Calculated properties

Sr$_{3}$HfZrO$_{7}$ in I4mm by PBEsol => calculated smallest valence-to-conduction band gap at the same k-point 3.443 eV
CsNa$_{2}$TaSe$_{3}$O in Cm by HSE06 => calculated smallest valence-to-conduction band gap at the same k-point 3.417 eV, hole effective mass (harmonic mean over directions) 1.135 m0
orthorhombic CsPbBr3 in Pnma, -2.4% uniaxial strain along [010] by rSCAN => calculated smallest valence-to-conduction band gap at the same k-point 3.419 eV
tetradymite-type Sb$_{2}$SeTe$_{2}$, [1-100]–[0001] shear strain: +3.6% by HSE06+D3 => calculated smallest valence-to-conduction band gap at the same k-point 0.262 eV, total energy per atom referenced to zero strain 1.742 meV atom⁻¹, shear stress τ 0.459 GPa; vs expt.: unstrained Sb2SeTe2 (R-3m): band gap 0.34 eV (296 K, optical transmission)
Cu4Zr2Te5S in Cm by GW (G0W0@r2SCAN) => calculated smallest valence-to-conduction band gap at the same k-point 0.788 eV
C$_{20}$H$_{20}$S$_{2}$ in P-1, under 0.5 GPa by LDA => calculated smallest valence-to-conduction band gap at the same k-point 2.697 eV
Pb$_{3}$ZnSSe$_{3}$ in Amm2, under 1.5 GPa by r²SCAN => calculated smallest valence-to-conduction band gap at the same k-point 0.580 eV
SrSn$_{3}$Ti$_{4}$O$_{12}$ in Amm2, [010] axis strained uniaxially by -1.5% by M06-SX => calculated smallest valence-to-conduction band gap at the same k-point 2.844 eV
lithium azide in R-3m by GW (G0W0@r2SCAN) => calculated smallest valence-to-conduction band gap at the same k-point 7.841 eV
SiGe$_{5}$N$_{8}$ in Pm, [001]–[010] shear strain: +5.4% by evGW0@r2SCAN => calculated smallest valence-to-conduction band gap at the same k-point 4.793 eV
Hg$_{3}$Cd$_{2}$S$_{5}$ in R3m by LAK => calculated smallest valence-to-conduction band gap at the same k-point 0.613 eV
Ca2Ta2O7 in Fd-3m, +0.5% uniaxial strain along [110] by HSE06 => calculated smallest valence-to-conduction band gap at the same k-point 3.761 eV, total energy per atom referenced to zero strain 0.221 meV atom⁻¹, longitudinal stress in uniaxial tension (+) or compression (−) 1.338 GPa
Cs$_{4}$Rb$_{4}$ZnHgBi$_{4}$ in C2/m, under 1.5 GPa by HSE06 => calculated smallest valence-to-conduction band gap at the same k-point 1.025 eV
Mg2FeH6 in Fm-3m, +2.25% shear strain between [110] and [001] by PBE0 => calculated smallest valence-to-conduction band gap at the same k-point 4.653 eV
CsRbNaYCl6 in F-43m, -1.6% biaxial strain in the (001) plane by HSE06 => calculated smallest valence-to-conduction band gap at the same k-point 6.520 eV
InGa$_{4}$AlP$_{6}$ in Pmm2, [001] axis strained uniaxially by +2% by HSE06 => calculated smallest valence-to-conduction band gap at the same k-point 2.327 eV, hole effective mass (harmonic mean over directions) 0.255 m0, total energy per atom referenced to zero strain 2.535 meV atom⁻¹, longitudinal stress in uniaxial tension (+) or compression (−) 2.007 GPa